Simulation summary

formula	symmetry	case	theory	remark	result	observed
PtPd	P63/mmc	lattice parameters set to PtAu values	DFT-PBEsol	-	ρ_ab (phonon-limited, 300 K) 17.11 micro-ohm cm; phonon-limited electrical resistivity ρ_c at 300 K 42.16 micro-ohm cm; e-ph coupling constant 0.593; electronic mean free path ℓ at 300 K 3.060 nm	-
CaZn3Bi2N6	P1	-	PET-OMAD-S (machine-learned potential)	-	θ_D from elastic constants 342.9 K	-
Nb4C2PS	P-6m2	-	DFT-r2SCAN	-	calculated electronic band gap 0.00 eV	-
ZrPtSn	P-62m	-	DFT-HSE06	-	cell volume per atom 19.7 Å3/atom	-
GeSe2	Pbcn	-	HISS	-	cell volume per atom 24.4 Å3/atom	-
Zr2AuAg	Cmmm	-	HSE03	without LO-TO splitting	maximum zone-center phonon frequency (no LO-TO splitting) 209 cm⁻¹	-
Cu2AlGaSe2Te2	C2	-	PET-OMAD-S (machine-learned potential)	-	cell volume per atom 24.1 Å3/atom	-
NaLi2Ac3Sb3H3	R3	-	PBEsol+SOC	-	calculated electronic band gap 0.86 eV	-
Cs2WBr6	Fm-3m	-	DFT-PBEsol	doubtful: a missing or small moment may come from starting with too little spin, or none	DOS within ~0.2 eV of E_F 1.209 states/eV per atom	-
LuLiO2	P63/mmc	-	r2SCAN+D3(BJ)	-	calculated electronic band gap 3.28 eV	-
stannite Cu2HgSnSe4	I-42m	+4.5% shear strain between [001] and [110]	PET-MAD-S 1.6+D3(BJ) (machine-learned potential)	without LO-TO splitting	maximum zone-center phonon frequency (no LO-TO splitting) 227 cm⁻¹	-
CsBrF6	R-3m	+2.25% biaxial strain in the (11-20) plane	DFT-HSE06	-	cell volume per atom 20.9 Å3/atom	unstrained CsBrF6 (R-3): volume = 17.48 Å³/atom (diffraction)